Experimentally, Os2ThSi2 (I4/mmm) has a = 4.19 Å.
Task: estimate the r2SCAN result for tetragonal Os2ThSi2 (I4/mmm, No. 139).
Answer: lattice constant a 4.225 Å, lattice constant c 9.757 Å, density 12.75 g/cm³, mean distance to the nearest neighbour 2.569 Å, shortest distance from Th to its first shell of neighbours 3.227 Å and longest distance from Th to its first shell of neighbours 3.588 Å

Q: What does HSE06+D3(BJ) give for cubic Li3Bi (Fm-3m)?
A: The computed smallest direct gap is 1.598 eV.

Task: estimate the r2SCAN result for trigonal VTiHfN3 (P3m1, No. 156) (at a pressure of 16 GPa).
Answer: volume 9.5 Å³/atom

Task: estimate the LDA result for rock-salt SrTe (Fm-3m, No. 225) (ε_[001] = -1.2%, uniaxial).
Answer: volume 34.4 Å³/atom

Q: What does HSE06 give for orthorhombic Ti2PbBaO6 (Amm2, No. 38) (at a pressure of 3 GPa)?
A: The computed band gap is 3.35 eV.

Q: What does PET-OMat-S (machine-learned potential) give for tetragonal Al2Ti3Y3C2 (P4mm, No. 99)?
A: The shear modulus (Hill average) is 61.07 GPa, the Young's modulus (Hill average) is 150.9 GPa, the elastic constant C11 is 182.8 GPa, the elastic constant C12 is 42.41 GPa, the elastic constant C13 is 57.92 GPa and the elastic constant C33 is 172.5 GPa.

Experiment gives ZnO (P63mc) a bulk modulus of 144 GPa.
Q: What does PBEsol give for BCT-ZnO?
A: The bulk modulus is 134 GPa.

Q: What does r2SCAN give for HfSnTe4 (Imma)?
A: The formation energy is -0.53 eV/atom.

Q: What does LDA give for cubic FeTe (Fm-3m, No. 225) (remark: not the ground state)?
A: The magnetic moment is 1.21 μB/atom.

Task: estimate the r2SCAN result for hexagonal Au2Th (P6/mmm, No. 191) (at a pressure of 4.5 GPa).
Answer: lowest optical phonon at the zone centre (negative if imaginary) 67.69 cm⁻¹

Q: What does r2SCAN give for monoclinic Cr2SO4F2 (C2/c, No. 15)?
A: The magnetic moment is 0.00 μB/atom.

Q: What does HSE06 give for a two-dimensional crystal of LaCeTe6 (remark: doubtful)?
A: The largest spin moment on one atom is 0.989 μB.

Q: What does GFN1-xTB (tight binding) give for hexagonal B6N5P (P-62m, No. 189)?
A: The computed smallest direct gap is 1.109 eV.

Q: What does PBE give for trigonal ordered In0.5Ga0.5N (P3m1, No. 156) (under biaxial strain of -1.5% in the (11-20) plane)?
A: The volume is 13.7 Å³/atom.

Task: estimate the PBEsol result for orthorhombic Ga4As3Bi (Pmm2, No. 25) (at a pressure of 4 GPa).
Answer: longest distance from As to its first shell of neighbours 2.440 Å and change in volume -5.648 %

Q: What does PBEsol give for trigonal ordered In0.5Al0.5N (P3m1, No. 156) (under biaxial strain of +1% in the (0001) plane)?
A: The volume is 13.2 Å³/atom.

Q: What does PBE give for hexagonal Cr6LuSi6 (P6/mmm, No. 191)?
A: The formation energy is -0.37 eV/atom.

Task: estimate the Stillinger-Weber (force field) result for trigonal Zn2CdS3 (P3m1, No. 156) (under biaxial strain of -2.4% in the (0001) plane).
Answer: volume 20.8 Å³/atom

Q: What does r2SCAN give for tetragonal HfGeN2 (P4/mmm, No. 123)?
A: The density is 9.867 g/cm³, the mean distance to the nearest neighbour is 2.266 Å, the lattice constant a is 3.205 Å, the lattice constant c is 4.574 Å and the mean distance from the Ge site to its 6 nearest neighbours is 2.273 Å.

Task: estimate the PBE+U result for triclinic Fe2K2As2O9 (P-1, No. 2).
Answer: magnetic moment 0.00 μB/atom

Q: What does rev-vdW-DF2 give for Ge2Bi2Te5 (R3m) (-1.5% uniaxial strain along [1-100])?
A: The volume is 31.6 Å³/atom.

Task: estimate the GFN1-xTB (tight binding) result for tetragonal ordered Sn0.5Ge0.25Si0.25 (P-4m2, No. 115).
Answer: volume 27.9 Å³/atom

Q: What does PBEsol give for hexagonal AlCd2Ca2As (P-6, No. 174) (under biaxial strain of +1% in the (0001) plane)?
A: The density of states within about 0.4 eV of the Fermi level is 0.298 states/eV per atom, the energy relative to the unstrained cell is 1.008 meV/atom and the mean in-plane stress, positive in tension is 0.730 GPa.

As measured, GaS (P63/mmc) has a smallest direct gap of 2.8 eV (298 K, approximate one-photon absorption edge).
Q: What does GW (G₀W₀@PBE) give for β-GaS (P63/mmc, No. 194)?
A: The computed smallest direct gap is 2.769 eV.